1. GeSi4 in Cm: DFT (PBE) unit-cell parameter a 12.94 Å, lattice parameter b 3.904 Å, unit-cell parameter c 9.555 Å
2. magnesium tantalate in P4_2/mnm, Ir-on-Ta substitution, 1 of 8 replaced: DFT (PBEsol) unit-cell parameter a 4.711 Å, unit-cell parameter c 9.191 Å, average distance from the impurity site to the 6 nearest atoms 1.975 Å, volume change per atom -0.621 %
3. In3GaAl2N6 in P3m1, Sc-on-In substitution (site 3 of 3), 1 of 9 replaced: DFT (r2SCAN) unit-cell parameter a 3.327 Å, unit-cell parameter c 16.36 Å, average distance from the impurity site to the 4 nearest atoms 2.071 Å, volume change per atom -0.555 %
4. YBi2O4Br in P4/mmm: DFT (PBEsol) unit-cell parameter a 3.863 Å, unit-cell parameter c 9.097 Å, density 7.962 g/cm³, average nearest-neighbor distance 2.396 Å, average bond length from Bi to its 4 closest atoms 2.229 Å [measured: a = 3.868, c = 9.144 Å (diffraction)]
5. In2AlAs2Sb in P3m1, Cd substituting for Al, 1 in 4: DFT (PBEsol) unit-cell parameter a 4.322 Å, unit-cell parameter c 10.70 Å, average distance from the impurity site to the 4 nearest atoms 2.722 Å, volume change per atom 0.978 %
6. SnSSe, 2D sheet: DFT (PBEsol) unit-cell parameter a 3.722 Å, lattice parameter b 6.433 Å, average nearest-neighbor distance 2.617 Å, vertical distance between the top and bottom atoms 3.236 Å, average bond length from Sn to its 6 closest atoms 2.637 Å
7. MgZnO2 in P3m1, Cl-on-O substitution (next to 3 Mg and 1 Zn), 1 of 18 replaced: DFT (PBE) unit-cell parameter a 3.345 Å, unit-cell parameter c 5.284 Å, average distance from the impurity site to the 4 nearest atoms 2.422 Å, volume change per atom 4.419 %
8. CoFe7N2 in P4/mmm: DFT (PBE) unit-cell parameter a 3.773 Å, unit-cell parameter c 7.558 Å, density 7.373 g/cm³, average nearest-neighbor distance 2.041 Å, average bond length from Co to its 12 closest atoms 2.650 Å
9. silicon-XII, Ge on a lattice site (site 2 of 2), 1 of 32 replaced: DFT (r2SCAN) unit-cell parameter a 9.441 Å, unit-cell parameter c 5.666 Å, average distance from the impurity site to the 4 nearest atoms 2.431 Å, volume change per atom 0.394 %
10. InGa3N4 in P3m1, Ge-on-Ga substitution (site 2 of 3), 8.33% Ge substitution: DFT (PBEsol) unit-cell parameter a 3.268 Å, unit-cell parameter c 10.77 Å, average distance from the impurity site to the 4 nearest atoms 1.927 Å, volume change per atom 0.821 %
11. Ba3SrNb2O9 in P-3m1: DFT (r2SCAN) unit-cell parameter a 5.958 Å, unit-cell parameter c 7.656 Å, density 5.851 g/cm³, average nearest-neighbor distance 2.173 Å, average bond length from Nb to its 3 closest atoms 1.894 Å
12. CaIn2 in P63/mmc: DFT (PBE) unit-cell parameter a 4.962 Å, unit-cell parameter c 7.809 Å [measured: a = 4.895, c = 7.75 Å (CaIn2 type)]
13. zinc blende gallium(III) nitride in F-43m, As-on-N substitution, 1 of 27 replaced: DFT (PBE) unit-cell parameter a 4.595 Å, average distance from the impurity site to the 4 nearest atoms 2.262 Å, volume change per atom 3.025 %
14. Al4P3Sb in P1, Ge-on-P substitution (site 2 of 3), 1 of 12 replaced: DFT (r2SCAN) unit-cell parameter a 3.982 Å, lattice parameter b 6.985 Å, unit-cell parameter c 6.913 Å, average distance from the impurity site to the 4 nearest atoms 2.430 Å, volume change per atom 0.756 %
15. Bi3Te2Se in P3m1, P-on-Se substitution (site 1 of 2), 1 of 6 replaced: PBE+D3(BJ) unit-cell parameter a 4.311 Å, unit-cell parameter c 23.58 Å, average distance from the impurity site to the 3 nearest atoms 2.770 Å, volume change per atom -0.931 %
16. Ge3Si7 in Imm2, As-on-Si substitution (site 2 of 4), 7.14% As substitution: DFT (PBEsol) unit-cell parameter a 3.934 Å, lattice parameter b 19.42 Å, unit-cell parameter c 5.497 Å, average distance from the impurity site to the 4 nearest atoms 2.472 Å, volume change per atom 0.492 %
17. strontium gallium tantalate in I4/m: DFT (PBEsol) unit-cell parameter a 5.549 Å, unit-cell parameter c 7.935 Å, density 7.093 g/cm³, average nearest-neighbor distance 2.106 Å, average bond length from Sr to its 12 closest atoms 2.789 Å [measured: a = 5.575, c = 7.895 Å (295 K, neutron powder diffraction)]
18. hexagonal close-packed rhenium: DFT (PBEsol) unit-cell parameter a 2.750 Å, unit-cell parameter c 4.441 Å, density 21.26 g/cm³, average nearest-neighbor distance 2.730 Å, shortest nearest-neighbor distance 2.730 Å [measured: a = 2.761, c = 4.458 Å (hcp, 293 K), density 21.02 g/cm³ (at STP)]
19. rhombohedral dichromium triselenide, Sn-on-Cr substitution (site 1 of 3), 25% Sn substitution: DFT (PBE) unit-cell parameter a 6.612 Å, unit-cell parameter c 17.94 Å, average distance from the impurity site to the 6 nearest atoms 2.789 Å, volume change per atom 10.37 %
20. MgZn4O5 in I-4m2, Cl substituting for O (site 3 of 3), 20% Cl: DFT (PBE) unit-cell parameter a 3.415 Å, unit-cell parameter c 24.88 Å, average distance from the impurity site to the 4 nearest atoms 2.582 Å, volume change per atom 17.49 %
21. CdSnP2 in R3m, Te substituting for P (next to 3 Cd and 1 Sn), 25% Te: DFT (PBEsol) unit-cell parameter a 4.331 Å, unit-cell parameter c 20.76 Å, average distance from the impurity site to the 4 nearest atoms 2.810 Å, volume change per atom 10.96 %
22. IrPtNi2Si4 in Pm, Pd-on-Ni substitution (site 2 of 2), -1% biaxial strain in the (100) plane (indexed on the ordered cell), 12.5% Pd doping: DFT (PBE) unit-cell parameter a 5.432 Å, lattice parameter b 3.459 Å, unit-cell parameter c 5.816 Å, average distance from the impurity site to the 10 nearest atoms 2.644 Å, volume change per atom 0.897 %
23. Mo7W in Im-3m: DFT (PBEsol) unit-cell parameter a 6.263 Å
24. rhombohedral barium titanium oxide: DFT (PBE) unit-cell parameter a 5.739 Å, unit-cell parameter c 7.081 Å, density 5.750 g/cm³, average nearest-neighbor distance 2.060 Å, average bond length from Ba to its 12 closest atoms 2.879 Å [measured: a = 5.655, c = 6.953 Å (diffraction); BaTiO3 (tetragonal, P4mm): density 6000 kg/m³]